First-principles data

At the PW91 level, Co3Pd2Ni2 [#160] shows a magnetic moment per atom of 1.0 μ_B/atom.

According to DFT (LDA), NiCuAl2 [#123] has a calculated band gap of 0.0 eV.

According to DFT-r2SCAN, BaPbTi2O6 [Pmm2] (+1.5% biaxial strain in the (100) plane) (remark: doubtful: it relaxed to a cell whose proportions differ from the given one's by over 8%) has a volume per atom of 13 A^3/atom.

At the DFT-PBEsol level, NbMoAs4 [#8] (-1.2% uniaxial deformation along [010]) shows a volume per atom of 17 A^3/atom.

At the DFT-PBE level, Sr2HfTiO6 [#87] (+3.6% equibiaxial strain in (001), other strain components zero) (remark: doubtful) shows a directionally averaged hole effective mass (harmonic mean) of 1.669 m_e.

At the PET-MAD-S 1.6 (machine-learned potential) level, Cd2SSe [Pm] (-1% uniaxial strain along [100]) shows an E_strain of 0.383 meV per atom and a uniaxial tensile stress (negative in compression) of -0.450 GPa.

According to PBE+D3(BJ), Sn2S2SeTe [#156] has an E_f of -0.3 eV/atom.

According to PET-OMat-S (machine-learned potential), NbTi3Si2Ge2 [Pmmm] has an E_f of -0.4 eV/atom.

At the DFT-PBEsol level, Fe2CoNi [#123] shows a volume per atom of 11 A^3/atom.

According to DFT-r2SCAN, SnGe2Si3N8 [#6] has a static dielectric constant κ of 10.

Measurements on unstrained MoTe2 (P63/mmc) find a highest zone-centre phonon of 290 cm⁻¹ (micro-Raman). At the DFT (LDA) level, 2H-molybdenum ditelluride [#194] (+2% (0001) biaxial strain) (remark: without LO-TO splitting) shows a highest optical phonon frequency at Γ of 288 cm-1.

Experiment gives unstrained SiC (6H, P63mc) a hole mass of 1 m_e. At the DFT-PBEsol level, 6H-SiC [P63mc] (+3% biaxial strain in the (0001) plane) shows a directionally averaged hole effective mass (harmonic mean) of 0.507 m_e, an E_strain of 32.24 meV per atom and a half-trace of the in-plane stress tensor (compression negative) of 15.75 GPa.